Calculated properties

At the r2SCAN+rVV10 level, CsRb2Na15As6 [P31m, no. 157] shows a formation energy of -0.50 eV atom⁻¹.
At the SCAN level, LiSr4Ta2NbO12 [I4/mmm, no. 139] (remark: doubtful: it includes the strain energy of another functional's geometry) shows a formation energy of -3.17 eV atom⁻¹.
According to PBEsol, CaIn2Te3S [C2] has a formation energy of -0.67 eV atom⁻¹.
At the HSE06 level, Mg2ZrTiO6 [P21/c, no. 14] shows a formation energy of -3.07 eV atom⁻¹.
According to r²SCAN, Pd6MgIn [Cmmm, no. 65] has a formation energy of -0.48 eV atom⁻¹.
At the LDA level, Cd2GeAs4 [Pnma, no. 62] (remark: doubtful: it includes the strain energy of another functional's geometry) shows a formation energy of -0.02 eV atom⁻¹.
At the LDA level, Sc2Sb2SeS5 [Pm] (remark: doubtful: it includes the strain energy of another functional's geometry) shows a formation energy of -1.15 eV atom⁻¹.
At the r²SCAN level, TaNb3C5 [Cm, no. 8] shows a formation energy of -0.20 eV atom⁻¹.
According to PET-MAD-S 1.6 (machine-learned potential), CaTaN2 [R-3m, no. 166] has a formation energy of -1.46 eV atom⁻¹. Experiment gives it a formation enthalpy of -643.7 kJ/mol (powder, high-temperature oxide melt drop solution calorimetry).
According to PET-OMat-S (machine-learned potential), Y3AlN4 [Pm-3m, no. 221] has a formation energy of -1.38 eV atom⁻¹.
According to PBEsol, HfS [I41md, no. 109] has a formation energy of -1.64 eV atom⁻¹.
According to LDA, an isolated sheet of BiInSb2Se6 [Cm, no. 8] (1 layer) (remark: doubtful: it includes the strain energy of another functional's geometry) has a formation energy of -0.27 eV atom⁻¹.